{"formula": "Sb2SeTe2", "sg": "R3m", "xc": "PBE+D3(BJ)", "arithmetic mean of the Voigt and Reuss shear moduli [GPa]": 26.28, "Young's modulus (Voigt–Reuss–Hill average) [GPa]": 65.24, "elastic tensor component C11 [GPa]": 85.32, "elastic tensor component C12 [GPa]": 22.87, "elastic tensor component C13 [GPa]": 28.88}
{"formula": "GaAlNSb", "sg": "R3m", "xc": "PBEsol", "remark": "doubtful", "mean density of states in a window of roughly ±0.2 eV centred on EF [states/eV per atom]": 0.249, "average Fermi velocity [10⁵ m/s]": 8.830}
{"formula": "ordered GaP0.5As0.25Sb0.25", "sg": "I-4", "case": "+0.8% biaxial strain in the (110) plane", "xc": "GFN1-xTB (tight binding)", "volume [Å^3/atom]": 24.5}
{"formula": "Ni3Au2Cd3", "sg": "Pmmm", "case": "+0.8% biaxial strain in the (001) plane", "xc": "PET-OMAD-S (machine-learned potential)", "volume [Å^3/atom]": 15.2}
{"formula": "Mo3ZrC2N2", "sg": "P-3m1", "xc": "LDA", "mean density of states in a window of roughly ±0.2 eV centred on EF [states/eV per atom]": 0.387}
{"formula": "B2 NiMn", "xc": "PBE", "elastic tensor component C12 [GPa]": 144.5, "elastic tensor component C44 [GPa]": 104.7, "maximum local spin moment [Bohr magnetons]": 3.547, "Hill-averaged Poisson ratio": 0.381}
{"formula": "AlTi2LaO6", "sg": "Pmn21", "xc": "HSE06", "calculated bandgap [eV]": 2.34}
{"formula": "Sn4Pd", "sg": "Ccce", "xc": "PBE", "volume [Å^3/atom]": 24.9, "experiment": "volume = 23.55 Å³/atom (diffraction)"}